DFT results

* Na₂LiRhCl₆ (space group R3), -0.8% [0001] uniaxial strain: GGA-PBEsol average volume per atom 23.4 Å3/atom
* Cr₂CP₂ (space group C2/m), using the V₂CP₂ cell parameters: rVV10 (remark: without LO-TO splitting) ω_max(Γ) 596 cm⁻¹
* rocksalt gallium monotelluride (space group Fm3̄m), biaxially strained by +1.5% in the (001) plane: optPBE-vdW average volume per atom 27.1 Å3/atom; vs expt.: unstrained GaTe (C2/m): volume 29.94 Å³/atom (diffraction)
* AlSn3Cu2 (space group Fmm2), -1.2% uniaxial strain along [010]: MACE-MPA-0 (machine-learned potential) average volume per atom 19.9 Å3/atom
* Nb₄Mn (space group I4/m), biaxially strained by +3% in the (001) plane: PET-MAD-S 1.6 (machine-learned potential) average volume per atom 17.3 Å3/atom
* LuScTi₄Co₆ (space group I4/mmm): rVV10 mean density of states in a window of roughly ±0.4 eV centred on E_F 0.861 states/eV per atom, spin polarization P close to the Fermi level 16.30 %, highest spin moment of any atom 0.855 μ_B
* TiPtAuCu (space group I4̄m2): EAM (force field) G_H 42.19 GPa, E_Hill 116.9 GPa, C11 197.1 GPa, C12 159.9 GPa, C13 152.9 GPa, C33 199.9 GPa
* LaIn₂O₄I (space group P4/mmm): mBEEF ΔE_f -1.97 eV atom⁻¹
* AlB2-type chromium diboride, biaxially strained by +2.25% in the (112̄0) plane: GGA-PBEsol lowest ω_opt(Γ) (< 0 if imaginary) 385.4 cm⁻¹
* Nb₂Ti₂CN₃ (space group Pm), using the Nb₂W₂CN₃ cell parameters: optB88-vdW net magnetization 0.08 Bohr magnetons per atom
* SnF₄ (stannic fluoride) (space group I4₁md): GGA-PBEsol (remark: without LO-TO splitting) ω_max(Γ) 636 cm⁻¹
* ordered Ga₀.₅Al₀.₅BN₂ (space group Amm2), biaxially strained by -1.6% in the (001) plane: HSE computed E_g^dir 4.623 eV
* full-Heusler FeCo₂Ga, biaxially strained by +0.8% in the (001) plane: HSE (remark: without LO-TO splitting) ω_max(Γ) 256 cm⁻¹
* RbO₄Cl (space group I4̄2m): OFR2 average volume per atom 18.7 Å3/atom; vs expt.: RbO4Cl (Pnma): volume 16.82 Å³/atom (diffraction)
* Ca₂Pd₃In (space group R3̄m): MACE-MPA-0 (machine-learned potential) G_H 31.61 GPa, E_Hill 82.54 GPa, C11 117.5 GPa, C12 34.48 GPa, C13 50.02 GPa, C33 138.2 GPa
* NbCrCo (space group Imma): HSE mean density of states in a window of roughly ±0.2 eV centred on E_F 0.625 states/eV per atom